Simulation summary

Q: What does DFT (PBEsol) give for monoclinic NbTaK2O6 (Pm)?
A: The atomic volume is 13 A^3/atom.

Task: estimate the MACE-MPA-0 (machine-learned potential) result for monoclinic GaInO3 (C2/m) (external pressure of 16 GPa).
Answer: atomic volume 11 A^3/atom
When GaInO3 (P63/mmc) at ambient pressure is measured, the volume is 11.42 Å³/atom (diffraction).